Formula	Space group	System	Theory	Remark	Result	experimental value
cubic Ba2FeO6Pt	Fm-3m, cubic	(110) biaxial strain, ε = +0.8%	PBEsol+SOC	-	D(E) averaged from about 0.2 eV below to about 0.2 eV above E_F 0.505 states/eV per atom; largest single-site spin moment (m_max) 3.651 μB; maximum absolute site-resolved orbital moment m_orb 0.122 μB	-
MoPt2Al4	R-3m	-	HSE06	-	heat of formation -0.80 eV per atom	-
trigonal ordered GaTe0.5Se0.5	P3m1, trigonal	-	HSE06+D3	-	theoretical E_g^dir 1.185 eV	GaTe0.5Se0.5 (alloy, monoclinic, C2/m): band gap = 1.8 eV (nanostructure, photoluminescence)
trigonal Cd2PtSSe2	P-3m1, trigonal	-	PBEsol	-	atomic volume 20.1 A^3/atom	-
Ta2W6NbCr	Amm2	-	MACE-MPA-0 (machine-learned potential)	-	heat of formation -0.02 eV per atom	-
orthorhombic CrMn6Ti5	Immm, orthorhombic	under an applied pressure of 2.5 GPa	CHGNet 0.3.0 (machine-learned potential)	-	atomic volume 12.7 A^3/atom	-
hexagonal Al3CuLiNiY3	P-62c, hexagonal	(0001) biaxial strain, ε = +0.8%	LDA	-	D(E) averaged from about 0.4 eV below to about 0.4 eV above E_F 0.808 states/eV per atom	-
tetragonal GeMn4SiV2	I4mm, tetragonal	-	PBEsol	-	D(E) averaged from about 0.4 eV below to about 0.4 eV above E_F 0.861 states/eV per atom; spin polarisation near the Fermi level -34.27 %; polycrystalline shear modulus in the Voigt-Reuss-Hill approximation 113.8 GPa; E_VRH 294.8 GPa; highest Γ-point phonon frequency of the simulation cell 361.8 cm-1; largest single-site spin moment (m_max) 0.555 μB	-
rhombohedral Mo3NbZr2	R-3m, rhombohedral	-	PET-MAD-S 1.6 (machine-learned potential)	-	bulk modulus K 135 GPa	-
tetragonal IrSc3Zn2	I4/mmm, tetragonal	(001) biaxial strain, ε = -1%	PET-OMat-S (machine-learned potential)	-	atomic volume 17.8 A^3/atom	-
Ca2Cu3As	R-3m	-	TM	doubtful: it includes the strain energy of another functional's geometry	heat of formation -0.25 eV per atom	-
tetragonal AlCl4Cs2F4Sc	I4/mmm, tetragonal	-	SG4	doubtful	harmonic average of the effective mass of holes over crystal directions 1.455 m_e	-
rhombohedral CaO8Rb2Se2	R-3m, rhombohedral	(0001) biaxial strain, ε = -0.75%	PBEsol	doubtful	harmonic average of the effective mass of holes over crystal directions 3.586 m_e	-
trigonal C8Nb3Si5	P3m1, trigonal	uniaxial strain ε = +2.4% along [1-100]	r²SCAN	-	mean lateral strain ε_lat -0.494 %	-
Cr4Ge2CN	P-3m1	no spin	v2-sregTM	-	D(E) averaged from about 0.4 eV below to about 0.4 eV above E_F 1.028 states/eV per atom	-
Mg2Pd2Ga3	C2/m	-	TM	-	D(E) averaged from about 0.2 eV below to about 0.2 eV above E_F 0.288 states/eV per atom	-
orthorhombic CaO3Zr	-	(010) in-plane biaxial strain of +2.4%, no out-of-plane cell relaxation	rigid-ion Morse (force field)	-	strain-induced change in total energy 19.36 meV/atom; mean in-plane stress σ_∥ (positive = tensile) 9.371 GPa	-
tetragonal Pt5Sn2	P4/mmm, tetragonal	-	PET-OMat-S (machine-learned potential)	-	single-crystal elastic constant C44 65.76 GPa; ν_VRH 0.352; polycrystalline longitudinal elastic wave velocity v_l 3.915 km s⁻¹; polycrystalline shear wave velocity 1.873 km s⁻¹; Debye temperature from elastic constants 239.1 K	-
D022 Al3V	-	-	TPSS	-	D(E) averaged from about 0.2 eV below to about 0.2 eV above E_F 0.238 states/eV per atom; average band velocity magnitude at E_F 1.986 10⁵ m/s	-
tetragonal AlPt2Ti	P4/mmm, tetragonal	(001) biaxial strain, ε = -3%	PET-MAD-S 1.6 (machine-learned potential)	-	strain-induced change in total energy 25.54 meV/atom; mean in-plane stress σ_∥ (positive = tensile) -9.514 GPa	-
rhombohedral Co2Fe2Sn	R-3m, rhombohedral	-	PET-OMat-S (machine-learned potential)	-	polycrystalline shear modulus in the Voigt-Reuss-Hill approximation 59.04 GPa; E_VRH 156.8 GPa; single-crystal elastic constant C11 264.8 GPa; single-crystal elastic constant C12 103.1 GPa; single-crystal elastic constant C13 95.41 GPa; single-crystal elastic constant C33 248.0 GPa	-
cubic CSe2	Pa-3, cubic	under an applied pressure of 3 GPa	HSE06	-	theoretical E_g^dir 2.808 eV; harmonic average of the effective mass of holes over crystal directions 0.736 m_e	-
orthorhombic GeLa4O10Zr	Amm2, orthorhombic	in the La4HfZrO10 lattice	r²SCAN	-	energy at which optical absorption first reaches 10 per micrometre 4.684 eV; reflectance at 589 nm 11.73 %; RI at 589 nm 2.042; absorption index k at 589 nm 0.000; RI at 193 nm 2.313; absorption index k at 193 nm 1.051	-
tetragonal Al5Cu4Ir	P4/mmm, tetragonal	-	r²SCAN	-	density ρ 7.382 g/cm^3; nearest-neighbor distance averaged over all atoms 2.563 Å; a 2.921 Å; lattice parameter c 15.33 Å; ⟨d_NN⟩ (Cu site, 8-fold coordination) 2.570 Å	-